crystal; symmetry; method; result; measured
C₁₄H₁₂Co₃N₂O₁₂; P-1; r²SCAN+rVV10; calculated minimum direct band gap 1.48 eV; -
RbCrP₂Se₃S₄; C2; HSE06; calculated minimum direct band gap 2.82 eV; -
Ta2O5; Pbam; HSE06; "calculated minimum direct band gap 4.59 eV; calculated SOC-corrected band gap 4.56 eV; calculated smallest direct gap including spin–orbit coupling (SOC) 4.56 eV"; "Ta2O5 (Amm2): band gap 4.0 eV (powder, diffuse reflectance); Ta2O5 (phase not stated): band gap 4.0 eV (n-type)"
HfCoRuAl; F-43m; HSE06; "calculated minimum direct band gap 0.57 eV; calculated SOC-corrected band gap 0.55 eV; calculated smallest direct gap including spin–orbit coupling (SOC) 0.55 eV"; -
C18H15Cl2NO3; P-1; HSE06; "calculated minimum direct band gap 3.44 eV; calculated SOC-corrected band gap 3.27 eV"; -
CaFePoO₆; P-31c; r²SCAN+U; "calculated minimum direct band gap 0.80 eV; calculated SOC-corrected band gap 0.67 eV"; -
TlCrRuO6; P312; r²SCAN; "calculated minimum direct band gap 0.60 eV; calculated SOC-corrected band gap 0.32 eV"; -
PbZnIn₂O₆; R3; HSE06; "calculated minimum direct band gap 1.88 eV; calculated SOC-corrected band gap 1.88 eV; calculated smallest direct gap including spin–orbit coupling (SOC) 1.88 eV"; -
Ba₃BiN₂; Cmcm; HSE06; "calculated minimum direct band gap 1.10 eV; calculated SOC-corrected band gap 1.04 eV"; -
CsNa₂PSe₄; I-42m; HSE06; "calculated minimum direct band gap 2.75 eV; calculated SOC-corrected band gap 2.70 eV"; -
RbCuMgSe₂; Cmme; HSE06; "calculated minimum direct band gap 3.33 eV; calculated SOC-corrected band gap 3.29 eV"; -
Rb₂La₂PaSe₆; C2/m; HSE06; calculated minimum direct band gap 2.20 eV; -